| Formula | Symmetry | Case | measured | Method | Remark | Result |
|---|---|---|---|---|---|---|
| ZnRuMnV | F-43m | - | - | r²SCAN | doubtful | lattice constant a 5.978 Å; density 8.468 g/cm³; mean distance to the nearest neighbour 2.588 Å; shortest distance between two atoms 2.588 Å |
| ZnPd2Pt5 | I4/mmm | Ir-for-Pt substitution (Ir_Pt) (next to 8 Pt and 4 Zn), 1 of 25 replaced | - | BLYP | - | density of states within about 0.4 eV of the Fermi level 0.952 states/eV per atom |
| BiYLa2Te2 | C2 | - | - | PET-OMAD-S (machine-learned potential) | - | shear modulus (Hill average) 14.70 GPa; Young's modulus (Hill average) 40.63 GPa; energy of mixing from Y3BiTe2 and La3BiTe2 in the Immm structure 6.003 meV/atom; Poisson's ratio (Hill average) 0.382; longitudinal speed of sound in a polycrystal 3.269 km/s; transverse speed of sound in a polycrystal 1.430 km/s |
| AlAgSiTeSe3 | P1 | - | - | r²SCAN | - | elastic Debye temperature 223.2 K |
| TaH2 (tantalum dihydride) | Fm-3m | (111) surface plane, thickness t = 10.4 Å | - | TM | - | work function 4.09 eV |
| Co2Mo | - | (001)-oriented slab, approximately 8 Å in thickness, {0001}-oriented in the parent hexagonal frame, nickel in place of the outermost cobalt | - | HISS | - | density of states within about 0.2 eV of the Fermi level 0.333 states/eV per atom; spin polarisation near the Fermi level 10.25 %; largest spin moment on one atom 1.819 μB |
| RbSO2H | C2/m | neutral Rb vacancy (10-fold site), 40-atom cell | - | r²SCAN+rVV10 | doubtful: the cell isn't fully relaxed | net spin moment of the cell 1 μB; largest spin moment on one atom 0.294 μB |
| Sn2Au4Sb | P21/m | Ga-for-Au substitution (Ga_Au) (7-fold site), 1 of 16 replaced | - | r²SCAN+SOC | - | density of states within about 0.4 eV of the Fermi level 0.423 states/eV per atom |
| (010)-oriented NbHfN2 surface | Pbcm | thickness t = 10.5 Å | - | r²SCAN+SOC | doubtful: it includes the strain energy of another functional's geometry | surface energy 2.15 J/m² |
| Al2GaN2P | P3m1 | Pb-for-Al substitution (Pb_Al) (site 3 of 4), 1 of 16 replaced | - | GGA-PBEsol | - | density of states within about 0.4 eV of the Fermi level 0.116 states/eV per atom |
| SnMnTl2Te4 | I-42m | - | - | r²SCAN+rVV10 | not the ground state | largest spin moment on one atom 4.532 μB |
| CuNiCoTi | Pmmm | Pt-for-Ni substitution (Pt_Ni), 1 of 8 replaced | - | r²SCAN | - | lattice constant a 3.359 Å; lattice constant b 3.652 Å; lattice constant c 3.831 Å; mean distance from the doped site to its 12 nearest neighbours 2.606 Å; change in volume per atom 1.529 % |
| GdVO4 (gadolinium vanadate) | I41/amd | P-for-O substitution (P_O), 1 of 24 replaced | - | PBEsol+SOC | doubtful | net spin moment of the cell 42.73 μB; largest spin moment on one atom 6.745 μB; largest orbital moment on one atom, in size 0.022 μB |
| AuCu3In | Imma | (001) surface, 12.7 Å film | - | r²SCAN | - | surface energy 1.23 J/m² |
| Pt8Ag | I4/mmm | (100) surface, 10.1 Å film | - | r²SCAN | - | density of states within about 0.2 eV of the Fermi level 1.118 states/eV per atom |
| SnSc2GeSb2Te8 | Pm | - | - | rev-vdW-DF2 | doubtful | electron effective mass 0.26 electron masses |
| (001)-oriented Ag3Pt2 surface | I4/mmm | thickness t = 10.3 Å | - | GGA-PBEsol | - | work function 4.66 eV |
| SiAs | - | neutral Si vacancy (site 2 of 3) in a sheet, 36-atom cell | - | r²SCAN+D4 | - | electron affinity 4.74 eV |
| face-centered cubic platinum | - | Si at a substitutional site (Si_Pt), 1 of 27 replaced | - | GGA-PBEsol | doubtful | substitution energy -1.53 eV |
| Na3Bi (sodium bismuthide) | P-3c1 | (0001) surface plane, thickness t = 14.4 Å | Na3Bi (monolayer (single triple layer), (001) oriented, P63/mmc): band gap = 0.44 eV (monolayer, film, 5 K, scanning tunnelling spectroscopy) | r²SCAN | - | theoretical band gap 0.43 eV |
| Zn7Rh | Fm-3m | Ir-for-Rh substitution (Ir_Rh), 1 of 4 replaced | - | r²SCAN | - | lattice constant a 7.601 Å; mean distance from the doped site to its 12 nearest neighbours 2.692 Å; change in volume per atom 0.105 % |
| Al3In2Sc3N8 | P3m1 | neutral In vacancy (V_In) (site 2 of 2), 48-atom cell, μi = μi(pure element) | - | MACE-MPA-0 (machine-learned potential) | - | formation energy 4.87 eV |
| GaRuSr2N | P4/mmm | neutral N antisite on the Ga site (N_Ga), supercell size: 30 atoms | - | r²SCAN | - | density of states within about 0.4 eV of the Fermi level 0.499 states/eV per atom |
| BeSe (beryllium selenide) | - | As-for-Se substitution (As_Se) in a sheet, 3.12% As doping | - | r²SCAN | - | height between the outermost atoms 3.202 Å; mean distance from the doped site to its 4 nearest neighbours 2.251 Å; change in area per atom -0.327 % |